Simulation summary

Hf$_{4}$As$_{8}$O$_{27}$ [P2$_{1}$, No. 4]; r2SCAN; formation energy from the elements: -2.06 eV per atom
TiWO$_{5}$ [C2/m, No. 12]; r²SCAN+rVV10; V/N: 11.8 Å³ per atom
CsIr$_{4}$Ga$_{2}$Si$_{2}$ [P4/mmm, No. 123]; r2SCAN; V/N: 19.4 Å³ per atom
B2 AuZn, (1 1 1) slab; r2SCAN; work function Φ: 4.59 eV
Cu$_{2}$Hg$_{2}$CdBe$_{3}$Al$_{2}$Te$_{10}$ [C2, No. 5]; r²SCAN+rVV10; formation energy from the elements: -0.37 eV per atom
LiAg2SbS4 [Pmn21], (110) surface; r²SCAN+rVV10; E$_{vac}$ − E$_{VBM}$: 5.81 eV
Cd$_{3}$Ga$_{2}$Te$_{2}$O$_{12}$ [I4$_{1}$/acd, No. 142]; r2SCAN; formation energy from the elements: -1.41 eV per atom
Ba$_{3}$NiScSiO$_{4}$ [P4/nmm, No. 129], (0 0 1) slab, spin-paired calculation; r²SCAN+rVV10; γ$_{surf}$: 0.61 J m-2
Heusler Fe$_{2}$MnSi; OFR2; V/N: 10.6 Å³ per atom; vs measured: volume = 10.92 Å³/atom (diffraction)
BiCuO2 [P21/m]; r²SCAN+U+rVV10; V/N: 15.8 Å³ per atom
CsIr$_{2}$Ge$_{2}$ [I4/mmm, No. 139], (0 0 1) slab; r2SCAN; γ$_{surf}$: 0.34 J m-2
Mg3V2O8 [P21/c]; r²SCAN+U; shear modulus μ: 36 GPa; E: 92 GPa
Mg7Be8PbSn16P32 [P-4]; r²SCANh; calculated E$_{g}$: 0.51 eV
MgBeAsN3 [Cc]; HSE06; formation energy from the elements: -0.55 eV per atom
CsRbHg [R3m]; vdW-DF-cx; ρ: 3.64 g/cm^3; energy relative to competing phases: 71 meV/atom; Fermi-level density of states: 0.43 per eV per atom
Na$_{5}$TaWSe$_{8}$ [P$\bar{4}$, No. 81], (2 0 1) slab; r²SCAN+rVV10 (remark: perhaps lowered by a distortion); γ$_{surf}$: 0.34 J m-2
Sr$_{2}$Ca$_{5}$Zn$_{2}$As$_{2}$Se$_{6}$ [P3m1, No. 156]; r²SCAN+rVV10; K$_{0}$: 50 GPa
ScZr$_{2}$Ir$_{3}$SnTe$_{2}$ [Cm, No. 8]; r²SCAN+rVV10; ρ: 10.34 g/cm^3; energy relative to competing phases: 26 meV/atom; atomization energy per atom: 6.22 eV per atom
Ba5YO6 [C2/m]; r²SCAN+rVV10; shear modulus μ: 43 GPa; E: 111 GPa
LaBi2CuO4Br2 [I-4m2]; an optimally tuned hybrid (PBE-based); tuned short-range Hartree–Fock exchange fraction: 31.9 %; spread Ω of the Wannier function used in the optimal tuning: 0.59 Å²
double perovskite Ba$_{2}$InSbO$_{6}$; r2SCAN; ρ: 7.07 g/cm^3; energy relative to competing phases: -72 meV/atom; atomization energy per atom: 4.99 eV per atom; vs measured: Ba2InSbO6 (tetragonal): density = 7.33 g/cm³
YZrRe$_{3}$Os [P6$_{3}$mc, No. 186], (11$\bar{2}$0) slab; r2SCAN; work function Φ: 4.04 eV
Ti$_{2}$Os [I4/mmm, No. 139], (1 1 0) slab; r2SCAN; work function Φ: 4.38 eV
antiperovskite Ni$_{3}$CuN, (1 1 1) slab; r2SCAN; work function Φ: 5.35 eV